Simulation summary

At the DFT-PBEsol level, L12 Fe3Pt (Pm-3m) shows a N(E) within ~0.2 eV of E_F of 1.158 states/eV per atom, an average v_F of 3.181 10⁵ m/s, a spin polarisation of the electronic states near the Fermi level of -36.50 % and a largest atomic spin magnetic moment of 2.575 μ_B. In the lab, it shows an ordered moment of 2.7 μB (for Fe).

At the DFT-PBEsol level, a (11-20) film of ThHg2 (about 7 Å thick, with Cd for the outermost Hg) shows a N(E) within ~0.2 eV of E_F of 1.080 states/eV per atom.

At the vdW-DF-cx level, TaW2Mo3 (Cmm2, orthorhombic) shows a N(E) within ~0.2 eV of E_F of 0.472 states/eV per atom.

At the PW91 level, the (001) surface of W2Mo (I4/mmm) (9.5 Å film) shows a N(E) within ~0.2 eV of E_F of 0.973 states/eV per atom.

At the DFT-PBE level, the (10-10) surface of PtTe (P63/mmc, hexagonal) (14.6 Å film) shows a N(E) within ~0.2 eV of E_F of 0.552 states/eV per atom.

At the DFT-PBEsol level, a (001)-oriented film of PtAl (about 7 Å thick) shows a N(E) within ~0.2 eV of E_F of 0.321 states/eV per atom.

According to DFT (LDA), the (100) surface of TiPdSi2 (Pmn21, orthorhombic) (9.8 Å film) has a N(E) within ~0.2 eV of E_F of 0.469 states/eV per atom.

At the DFT-r2SCAN level, the (11-20) surface of LaY (R3m) (5.5 Å film) shows a N(E) within ~0.2 eV of E_F of 1.853 states/eV per atom.